Q: What does rigid-ion Morse (force field) give for Zr2SrBaO6 [Amm2, no. 38] (under biaxial strain of +3% in the (100) plane, other dimensions fixed) (remark: doubtful)?
A: The strain energy is 33.58 meV per atom and the half-trace of the in-plane stress tensor (compression negative) is 11.21 GPa.

Q: What does CHGNet 0.3.0 (machine-learned potential) give for cubic perovskite SnPbO3 (remark: without LO-TO splitting)?
A: The maximum zone-center phonon frequency (no LO-TO splitting) is 544 cm-1.

Q: What does GW (G₀W₀@PBE) give for Na3As [Fm-3m, no. 225]?
A: The calculated bandgap energy is 0.72 eV.

Q: What does PET-OMAD-S (machine-learned potential) give for Cs2Cd2Cl3Br3 [P-6m2] (+1% biaxial strain in the (10-10) plane)?
A: The strain energy is 0.602 meV per atom and the half-trace of the in-plane stress tensor (compression negative) is 0.292 GPa.

Q: What does PBEsol give for YTaO4 [I-4m2] (+0.8% biaxial strain in the (001) plane)?
A: The V/N is 14.7 Å3/atom.
Measurements on unstrained YTaO4 (P2/c) find a volume of 12.21 Å³/atom (diffraction).

Task: estimate the LDA result for LaTe2 [P63/mmc, no. 194].
Answer: calculated bandgap energy 0.00 eV

Q: What does LDA give for NiNaKF4 [Fmm2, no. 42] (under 5 GPa pressure)?
A: The magnetic moment per atom is 0.00 μ_B/atom.

Task: estimate the PBEsol+D3 result for Si2CO6 [C222, no. 21] (remark: doubtful: it includes the strain energy of another functional's geometry).
Answer: formation energy from the elements -2.06 eV/atom

Task: estimate the LDA result for ZnSe [P4/nmm, no. 129] (remark: doubtful: it includes the strain energy of another functional's geometry).
Answer: ΔE relative to the ZB phase 177.2 meV per atom

Task: estimate the PET-OMAD-S (machine-learned potential) result for V4CP2 [P-62m, no. 189] (-4.5% axial strain along [11-20] at fixed cross-section).
Answer: strain energy 28.43 meV per atom and uniaxial stress (tension positive) -18.68 GPa

Task: estimate the r2SCAN result for TlSe [Fm-3m] (remark: doubtful).
Answer: energy per atom referenced to the I4/mcm structure 41.16 meV per atom

Task: estimate the PBEsol result for Cr2Te3 [P-31c, no. 163] (remark: doubtful: the average over energy may be far from the value at the Fermi level itself, and can even change the other way).
Answer: DOS within ~0.4 eV of EF 0.415 states/eV per atom

Task: estimate the PBE+D3(BJ) result for BiVTe4 [P2/m].
Answer: V/N 28.3 Å3/atom

Task: estimate the PBEsol result for FeS2 [Pnnm, no. 58] (in the FeSe2 lattice) (remark: doubtful: the gap is so narrow that the bands may be inverted).
Answer: orientationally averaged effective hole mass (harmonic average) 1.855 m₀

Q: What does LDA (VWN) give for VMo3S8 [P-6m2, no. 187]?
A: The magnetic moment per atom is 0.00 μ_B/atom.

Q: What does r2SCAN give for M'-TaLuO4 [P2/c, no. 13]?
A: The V/N is 12.0 Å3/atom.
As measured, it has a volume of 11.92 Å³/atom (diffraction).

Task: estimate the LDA result for Co8MoTaTi2 [P3m1, no. 156].
Answer: magnetic moment per atom 0.22 μ_B/atom

Q: What does rev-vdW-DF2 give for WMo3Te8 [Pmm2] (+2% biaxial strain in the (010) plane, other dimensions held)?
A: The average distance from each atom to its closest neighbor is 2.749 Å, the shortest Te–neighbor distance in the first coordination shell is 2.748 Å and the first-shell Te bond distance (max.) is 2.752 Å.

Q: What does PBEsol give for MoHfN [P3m1, no. 156]?
A: The mean ρ0 × λ over crystal directions is 14.22 10⁻¹⁶ Ω m², the (ρλ)_ab is 14.13 10⁻¹⁶ Ω m², the product of resistivity and electron mean free path along the c direction is 14.38 10⁻¹⁶ Ω m², the Voigt-Reuss-Hill Poisson ratio ν_VRH is 0.275, the polycrystalline longitudinal sound velocity is 5.893 km s⁻¹ and the transverse acoustic velocity vT in polycrystalline form is 3.283 km s⁻¹.

Task: estimate the LDA result for PtTi3Si4 [Pm, no. 6] (biaxially strained by +1.6% in the (001) plane).
Answer: DOS within ~0.2 eV of EF 0.672 states/eV per atom

Task: estimate the PET-OMAD-S (machine-learned potential) result for Ga3In5Te8 [C2, no. 5] (biaxially strained by +1.6% in the (100) plane).
Answer: strain energy 2.592 meV per atom and half-trace of the in-plane stress tensor (compression negative) 0.837 GPa

Q: What does LDA give for VTi3O8 [P-4m2, no. 115] (-1.5% [001] uniaxial strain)?
A: The magnetic moment per atom is 0.08 μ_B/atom.

Q: What does revPBE give for a sheet of BiSb5Te9 (in-plane uniaxial ε = -1%, ⊥ shortest lattice translation)?
A: The conduction band minimum below the vacuum level is 4.23 eV.

Task: estimate the PBE result for Li6TeO6 [R-3, no. 148] (under biaxial strain of +3.6% in the (0001) plane, other dimensions fixed).
Answer: calculated lowest direct bandgap 3.089 eV

Task: estimate the LAK result for Heusler Co2MnSi [Fm-3m].
Answer: V/N 11.3 Å3/atom
Measurements on Co2MnSi (Fm-3m) find a volume of 11.09 Å³/atom (diffraction).

Task: estimate the LDA result for TiTaSi2 [Cmmm, no. 65] (biaxially strained by +0.8% in the (010) plane).
Answer: first-shell Si bond distance (max.) 2.934 Å and strain perpendicular to the (010) plane -0.668 %

Task: estimate the LDA result for rock-salt PbTe [Fm-3m, no. 225] (+2.4% axial strain along [001] at fixed cross-section).
Answer: calculated bandgap energy 0.58 eV
In experiments on unstrained PbTe (cubic, Fm-3m), the band gap is 0.31 eV (298 K).

Q: What does PBEsol give for Sn2CuAu [Imm2, no. 44]?
A: The DOS within ~0.4 eV of EF is 0.348 states/eV per atom.

Task: estimate the r2SCAN+rVV10 result for AlInSc3N5 [Cm, no. 8] (biaxially strained by +1.2% in the (100) plane).
Answer: calculated lowest direct bandgap 1.729 eV

Task: estimate the PBE+D3(BJ) result for MgCdZn2Te4 [Cm] (+2.25% biaxial strain in the (001) plane).
Answer: V/N 31.3 Å3/atom

Q: What does r2SCAN+rVV10 give for WMo3Se2Te6 [P3m1] (+1.5% uniaxial strain along [0001])?
A: The calculated bandgap energy is 0.38 eV.

Q: What does LDA give for Sc2Se3 [R-3m, no. 166]?
A: The elastic modulus C13 is 13.73 GPa, the elastic modulus C33 is 50.25 GPa, the elastic modulus C44 is 11.52 GPa and the Voigt-Reuss-Hill Poisson ratio ν_VRH is 0.251.